| Compound | Space group | System | Functional | Remark | Result | measured |
|---|---|---|---|---|---|---|
| LuLaSe₃ | Pnma, no. 62 | - | hybrid DFT (HSE06) | - | lowest optical phonon frequency at Γ (imaginary shown as negative) 22.69 cm-1 | - |
| AlRh₅ | P4/mmm, no. 123 | - | DFT (LDA) | - | enthalpy of formation -0.28 eV/atom | - |
| WPbCa₂O₆ | C2/m, no. 12 | - | HSEsol | - | theoretical band gap 2.54 eV | - |
| Ge₂SeS | Pmc2₁, no. 26 | - | r2SCAN+rVV10 | - | mean atomic volume 22.4 Å³/atom | - |
| Zn₂Hg₂CdSe₅ | R3m, no. 160 | - | Stillinger-Weber (force field) | - | shear modulus (VRH average) 24.66 GPa; modulus of elasticity (Hill average) 64.83 GPa; C11 100.3 GPa; C12 44.41 GPa; C13 36.92 GPa; C33 88.73 GPa | - |
| Tl₂ZnSiP₄ | I4̄2m, no. 121 | - | rev-vdW-DF2 | - | incompressibility 64 GPa | - |
| HfAu | Pmma | - | DFT (r2SCAN) | - | mean density of states in a window of roughly ±0.2 eV centred on E_F 0.968 states/eV per atom; average Fermi velocity 3.609 10⁵ m/s; direction-averaged Drude plasma frequency 4.755 eV; bulk resistivity × MFP, directional mean 9.933 10⁻¹⁶ Ω m² | - |
| C16 Zr2Ni | I4/mcm | - | v2-sregTM | - | theoretical band gap 0.00 eV | band gap 0 eV (a metal, no gap) |
| Hg₂PdRb₂Cl₈ | C2/m, no. 12 | applied [010]–[001] shear of +0.75% | DFT (r2SCAN) | - | energy difference ΔE with respect to the unstrained lattice 0.024 meV/atom; shear stress component 0.020 GPa | - |
| ZnGa2Se2 | R-3m | - | hybrid DFT (HSE06) | doubtful: it relaxed to a cell whose proportions differ from the given one's by over 8% | theoretical direct band gap 1.874 eV; hole effective mass (harmonic mean over directions) 0.659 mₑ | - |
| SiC | Imm2, no. 44 | P = 10 GPa | hybrid DFT (HSE06) | - | mean atomic volume 10.3 Å³/atom | SiC (R3m) at ambient pressure: volume 10.33 Å³/atom (diffraction) |
| WMoTa₁₀ | C2/m, no. 12 | (001)-plane biaxial strain: -1.5% | PET-MAD-S 1.6 (machine-learned potential) | - | lowest optical phonon frequency at Γ (imaginary shown as negative) 71.31 cm-1 | - |
| Ag₂Sr₂SeTeF₂ | P4mm, no. 99 | - | DFT (PBEsol) | - | enthalpy of formation -2.00 eV/atom | - |
| In₂AlGa₂N₅ | R3m, no. 160 | - | DFT (PBEsol) | - | incompressibility 163 GPa | - |
| AgAlS2 | R-3m | +2% biaxial strain in the (0001) plane, other dimensions held | hybrid DFT (HSE06) | - | theoretical direct band gap 3.337 eV | unstrained AgAlS2 (chalcopyrite, I-42d): band gap 3.13 eV |
| C | Fd3̄m, no. 227 | under uniaxial strain of -0.5% in the [110] direction | AIREBO (force field) | - | energy difference ΔE with respect to the unstrained lattice 0.597 meV/atom; σ_uniaxial (tensile > 0) -6.834 GPa | - |
| Y₂C | P6₃/mmc, no. 194 | - | SOGGA | - | theoretical band gap 0.00 eV | Y2C (R-3m): band gap 0 eV (metallic, no gap) |
| Sn₂ZrS₂Se₄ | P3m1, no. 156 | - | rVV10 | - | C13 15.58 GPa; C33 35.72 GPa; C44 8.30 GPa; Poisson's ratio (Voigt–Reuss–Hill average) 0.274 | - |
| PtCuPd₄Fe₂ | Cmmm, no. 65 | P = 12 GPa | DFT (PBEsol) | - | mean atomic volume 13.0 Å³/atom | - |
| Sb₂Te₃ | P2₁/m, no. 11 | - | MACE-MPA-0 (machine-learned potential) | - | incompressibility 18 GPa | Sb2Te3 (R-3m): bulk modulus 40 GPa (equation of state with B' = 4.0) |
| Mo₂YLa₅O₁₂ | P1, no. 1 | - | HISS | not the ground state | theoretical band gap 3.45 eV | - |
| In₂Pt₃Mg | P3̄m1, no. 164 | - | DFT (LDA) | - | mean density of states in a window of roughly ±0.2 eV centred on E_F 0.368 states/eV per atom | - |
| Cu3SnTe4 | I-42m | - | DFT (PBEsol) | - | mean density of states in a window of roughly ±0.2 eV centred on E_F 0.404 states/eV per atom; shear modulus (VRH average) 18.60 GPa; modulus of elasticity (Hill average) 50.42 GPa; C11 73.86 GPa; C12 50.73 GPa; C13 49.97 GPa | - |
| Al₂Fe₇ | P3̄m1, no. 164 | (0001)-plane biaxial strain: +1.2% | hybrid DFT (HSE06) | - | magnetic moment per atom 2.15 μB per atom | - |
| Ni4SeTe3 | R3m | - | PET-OMat-S (machine-learned potential) | - | lowest optical phonon frequency at Γ (imaginary shown as negative) 12.25 cm-1 | - |
| Y3Sc2GaN6 | C2/m | - | hybrid DFT (HSE06) | - | mean bond length between the Ga site and its 6 nearest neighbours 2.278 Å | - |
| Mg2Hg2SSe3 | P3m1 | -3% biaxial strain in the (10-10) plane, other dimensions held | DFT (PBEsol) | without LO-TO splitting | top zone-centre optical mode 365 cm-1 | - |
| Au₂H₂SeS | Cm, no. 8 | - | rVV10 | - | highest Γ-point phonon frequency of the simulation cell 2412 cm-1 | - |
| Hf₂GeN | P6₃/mmc, no. 194 | (0001)-plane biaxial strain: +2.4% | DFT (r2SCAN) | - | a-axis length 3.322 Å; unit cell dimension c 13.00 Å; mass per unit volume 11.85 g/cm^3; mean nearest-neighbor separation 2.403 Å; minimum first-shell distance around Hf 2.273 Å; longest Hf bond length in the first coordination shell 2.273 Å | - |
| V₂CN | P3m1, no. 156 | - | DFT (r2SCAN) | - | theoretical band gap 0.00 eV | - |
| AlIn₂As₂Sb | I4̄m2, no. 119 | P = 3 GPa | DFT (PBEsol) | - | lowest optical phonon frequency at Γ (imaginary shown as negative) 32.35 cm-1; κ_l,avg (300 K) 6.632 W/m-K; lattice contribution to the thermal conductivity normal to the c axis at room temperature 7.891 W/m-K; κ_l,avg (300 K, no isotope scattering) 6.644 W/m-K | - |
| BiNiIn | F4̄3m, no. 216 | in the InNiSb lattice | TM | - | magnetic moment per atom 0.00 μB per atom | - |